- SnGeO4 in Cmmm, +3% uniaxial strain along [001]: PBE a 6.441 Å, b lattice parameter 6.592 Å, lattice parameter c 3.176 Å, volumetric mass density 6.288 g/cm^3, mean NN distance 1.954 Å, shortest Sn–neighbor distance in the first coordination shell 2.073 Å
- wurtzite mercuric telluride: PBEsol volumetric mass density 7.829 g/cm^3, mean NN distance 2.826 Å, a 4.610 Å, lattice parameter c 7.564 Å, avg. NN distance at the Hg site (4 neighbors) 2.828 Å; vs experiment: HgTe (zincblende, F-43m): density 8.12 g/cm³ (300 K)
- Al3PAsSb in Cm, +3% biaxial strain in the (001) plane: PBEsol maximum first-shell bond length around arsenic 2.518 Å, strain along the (001) plane normal -2.521 %
- Ti7HfSi8 in Pm, -3% biaxial strain in the (001) plane: PET-OMat-S (machine-learned potential) strain-induced change in total energy 23.83 meV per atom, mean in-plane stress σ∥ (positive = tensile) -8.571 GPa
- MoSSe, 2D sheet, -2% biaxial strain in its plane: PBEsol (remark: without LO-TO splitting) highest-frequency Γ mode without LO–TO splitting 435 cm⁻¹
- Zn3Mg2O5 in I-4m2, +1.5% uniaxial strain along [001]: PBEsol (remark: doubtful: the differences between the cells may be largely numerical noise or rounding) me* 0.23 mₑ
- Co2RbKF6 in Fm-3m: PBE DOS within ~0.2 eV of EF 1.536 states/eV per atom, largest single-site spin moment (m_max) 2.496 μ_B
- sanmartinite (zinc tungstate), +1.5% uniaxial strain along [100], other dimensions held: LDA strain-induced change in total energy 1.944 meV per atom, uniaxial stress σ (positive in tension) 3.827 GPa
- Co6WTa in P-6m2, -2% biaxial strain in the (10-10) plane: PBE lattice parameter c 4.042 Å, volumetric mass density 13.00 g/cm^3, mean NN distance 2.454 Å, shortest Ta–neighbor distance in the first coordination shell 2.517 Å, maximum first-shell bond length around tantalum 2.589 Å, strain along the (10-10) plane normal 1.479 %
- Ti2NF2Cl in Pmmm: PBE DOS within ~0.2 eV of EF 0.426 states/eV per atom
- NaCl-type terbium mononitride: PBE avg. Fermi velocity vF 0.865 10⁵ m/s, largest single-site spin moment (m_max) 5.878 μ_B; vs experiment: ordered moment 7 μB (powder, for Tb, neutron diffraction)
- SnAgSc in P-62m: r2SCAN cell volume per atom 21.3 A^3/atom; vs experiment: volume 20.94 Å³/atom (293 K, diffraction)
- Mg2AgGe in F-43m: PBE+D3 DOS within ~0.2 eV of EF 0.476 states/eV per atom, avg. Fermi velocity vF 8.422 10⁵ m/s
- Ga2InN2As in P3m1, -1% biaxial strain in the (11-20) plane: PBEsol a 3.528 Å, lattice parameter c 8.853 Å, volumetric mass density 6.159 g/cm^3, mean NN distance 2.082 Å, shortest In–neighbor distance in the first coordination shell 2.160 Å, maximum first-shell bond length around indium 2.170 Å
- PTO in Pm-3m, on the lattice of PbHfO3: LDA arithmetic mean of the Voigt and Reuss shear moduli 63.00 GPa, VRH Young's modulus 155.6 GPa, elastic stiffness coefficient c11 154.6 GPa, elastic stiffness coefficient c12 69.39 GPa, elastic stiffness coefficient c44 81.91 GPa; vs experiment: unstrained PbTiO3 (P4mm): Young's modulus 81 GPa (298 K); unstrained PbTiO3 (cubic paraelectric, Pm-3m): C11 234 GPa (783 K), C44 62 GPa (783 K)
- ZrTa in P-3m1: PBEsol E_f 0.24 eV atom⁻¹